First-principles data

HfSn2SiO8 [Pmmm], -1% biaxial strain in the (001) plane by r²SCAN => calculated lowest direct band-gap energy E_dir 2.523 eV
tetragonal In2AgKSe4 [I-4, No. 82], pressure: 4 GPa by HSEsol (remark: doubtful: the step to a band edge, which was taken from another method's bands, may not hold here) => calculated lowest direct band-gap energy E_dir 0.637 eV
monoclinic HgCd4Mg3Se8 [Pm, No. 6] by TPSS => calculated lowest direct band-gap energy E_dir 1.117 eV
rhombohedral SnSi4C5 [R3m, No. 160], pressure: 3 GPa by PW91 => calculated lowest direct band-gap energy E_dir 2.600 eV
tetragonal HfAl2SrO6 [P4/mmm, No. 123] by HSE06@PBE => calculated lowest direct band-gap energy E_dir 4.642 eV
monoclinic InSc3N4 [C2/m, No. 12], under biaxial strain of -1% in the (001) plane by LDA => calculated lowest direct band-gap energy E_dir 0.862 eV
ZrSSe, sheet by GGA-PBE => calculated lowest direct band-gap energy E_dir 0.656 eV
GeSiO4 [P63] by GGA-PBE => calculated lowest direct band-gap energy E_dir 4.651 eV
rock-salt silver(I) iodide, +1.6% (001) biaxial strain, out-of-plane dimension fixed by GGA-PBEsol => calculated lowest direct band-gap energy E_dir 2.327 eV; vs expt.: unstrained AgI (wurtzite, P63mc): band gap = 2.8 eV (300 K)
Y2GaAlO6 [P-6m2], on the lattice of Sc2GaAlO6 by GW (G0W0 from PBEsol) => calculated lowest direct band-gap energy E_dir 5.976 eV
Bi6Te5Se [P3m1], +2% uniaxial strain along [1-100] by r2SCAN+D3(BJ) (remark: doubtful: the gap is so narrow that the bands may be crossed or inverted) => calculated lowest direct band-gap energy E_dir 0.097 eV
rhombohedral anhydrous lithium hydroxide [R3m, No. 160] by PBE+D3 => calculated lowest direct band-gap energy E_dir 4.821 eV
rhombohedral Zn2AsI [R3m, No. 160], +2% (0001) biaxial strain, out-of-plane dimension fixed by HSE06@PBE => calculated lowest direct band-gap energy E_dir 1.124 eV
monoclinic ZnMg3S4 [C2/m, No. 12] by LAK => calculated lowest direct band-gap energy E_dir 2.829 eV
AlCl3 [C2/m], +0.5% uniaxial strain along [010] by PBE+D3(BJ) => calculated lowest direct band-gap energy E_dir 5.218 eV
cubic Al3GaN4 [P-43m, No. 215], pressure: 8 GPa by HSE => calculated lowest direct band-gap energy E_dir 4.688 eV; vs expt.: Al3GaN4 (alloy, P63mc): band gap = 5.2 eV (film, doped, 295 K, photoluminescence)